Task: estimate the DFT (PBE) result for a 2D form of SnS2.
Answer: cell parameter a 3.697 Å, mean NN distance 2.596 Å and thickness excluding van der Waals radii 2.954 Å

When Fe (Im-3m) is measured, the volume is 11.76 Å³/atom (298 K, diffraction).
Q: What does EAM (force field) give for alpha-Fe?
A: The mean atomic volume is 12 Å3/atom.

Q: What does DFT (PBEsol) give for mohite (Cu2SnS3) (-2% biaxial strain in the (001) plane)?
A: The d_max from Cu to its first coordination shell is 2.281 Å and the lattice strain perpendicular to the (001) planes is 1.717 %.

Task: estimate the DFT (PBE) result for ordered Si0.5Ge0.25Sn0.25 (Pm) (+4.5% biaxial strain in the (010) plane).
Answer: softest optical mode frequency at q = 0 (negative if unstable) 51.80 1/cm